Al12ScTi3 in P4mm by PBE → calculated band gap 0.00 eV
ordered NiGe0.5Si0.5 in P21/m, (001) in-plane biaxial strain of +1% by LDA → volume 12.2 Å³/atom
MnOsCoNi5 in Pmm2 by PBEsol → volume 11.1 Å³/atom
Al2O6PbZr in R32 by PW91 → hole mass (harmonic mean over directions) 1.381 m_e
ordered In0.5Ga0.5P0.5Sb0.5 in Pm, (001) in-plane biaxial strain of -1.5% by LDA → density of states within about 0.2 eV of the Fermi level 0.070 states/eV per atom
L12 Ga3Sc in Pm-3m by r2SCAN → bulk modulus 81 GPa
Mn3NNi in Pm-3m, +1.5% uniaxial deformation along [001] by r2SCAN → calculated band gap 0.00 eV
B1 AgBr, initial space group P21/m by PET-OMAD-S (machine-learned potential) → elastic Debye temperature 140.1 K; vs expt.: Debye temperature = 144 K (298 K, calorimetric, room temperature fit)
NbHfS4 in P-3m1 by PBE+D3(BJ) → density of states within about 0.2 eV of the Fermi level 0.390 states/eV per atom
GaLiO2 in Pna21, +1% biaxial (010) strain at constant perpendicular cell length by mBJ → hole mass (harmonic mean over directions) 1.633 m_e
AlCuRu in F-43m by PBE → lattice constant a 5.677 Å, density 6.956 g/cm³, mean distance to the nearest neighbour 2.458 Å, shortest distance from Ru to its first shell of neighbours 2.458 Å, longest distance from Ru to its first shell of neighbours 2.458 Å
AlBiLu2O6 in I4/m by PBEsol → mean electron mass 0.52 m_e
ε-Ag3Sn by revPBE+D3(BJ) → density of states within about 0.2 eV of the Fermi level 0.287 states/eV per atom
AlN3ScY in I4mm by GW (G0W0@PBEsol) → calculated smallest direct gap 1.329 eV
ordered W0.5Mo0.5N in Amm2 by PBEsol → density of states within about 0.4 eV of the Fermi level 0.507 states/eV per atom
Bi2O6Sr in P-31m, -1.5% uniaxial deformation along [0001] by PBEsol → energy relative to the unstrained cell 0.882 meV/atom, uniaxial stress, positive in tension -0.943 GPa
CsN2 in I4/mmm by PBEsol+D3(BJ) → energy of formation -0.31 eV/atom
O6Si2Zr in C2, with the lattice vectors of GeSi2O6 by PBE → hole mass (harmonic mean over directions) 2.071 m_e
Cd2GeLi in F-43m by PBE → density of states within about 0.2 eV of the Fermi level 0.438 states/eV per atom, mean Fermi velocity 8.843 10⁵ m/s
CdHgZn3Te5 in Cm, Cm order with 67% unlike pairs by PET-OMAD-S (machine-learned potential) → energy of formation -0.34 eV/atom
Al2NP in P3m1, (10-10) in-plane biaxial strain of -1.2% by PBEsol → lowest optical phonon at the zone centre (negative if imaginary) 143.3 cm⁻¹
SnSe, sheet, -1% biaxial strain in its plane by HSE06@PBE → ionization energy 4.19 eV
V2SeS in C2/m by PW91 → density of states within about 0.2 eV of the Fermi level 0.996 states/eV per atom
ordered InAl0.5Ga0.5Se3 in R3 by PBE → volume 24.1 Å³/atom
ordered Si0.375Ge0.625 in P-43m by PET-OMat-S (machine-learned potential) → energy of formation 0.02 eV/atom
Mg3SeTe2 in P3m1 by PET-MAD-S 1.6 (machine-learned potential) → elastic constant C44 12.53 GPa, Poisson's ratio (Hill average) 0.332, longitudinal speed of sound in a polycrystal 4.014 km/s, transverse speed of sound in a polycrystal 2.015 km/s, elastic Debye temperature 213.9 K
CoGe2Si2Zr in R3m, with the lattice vectors of TiCoGe2Si2 by PW91 → density of states within about 0.2 eV of the Fermi level 0.286 states/eV per atom
2H ε-GaSe by LDA → hole mass (harmonic mean over directions) 0.157 m_e; vs expt.: hole mass = 1.1 m_e (epsilon (AB stacking), in the basal plane, 85 K, ARPES)
RhRu5 in P-3m1, (0001) in-plane biaxial strain of +1.2% by r2SCAN+rVV10 → volume 13.7 Å³/atom
ordered Hf0.5Zr0.5O2 in Pmmn, -1% uniaxial deformation along [100] by LDA → energy relative to the unstrained cell 0.950 meV/atom, uniaxial stress, positive in tension -2.709 GPa
ordered Sn0.5Ge0.25Si0.25O2 in Cmmm, -0.75% uniaxial deformation along [010] by LDA → calculated band gap 1.20 eV
CaCo2Zn9 in P6/mmm by PET-OMat-S (machine-learned potential) (remark: doubtful: it relaxed to a cell whose proportions differ from the given one's by over 8%) → energy of formation -0.06 eV/atom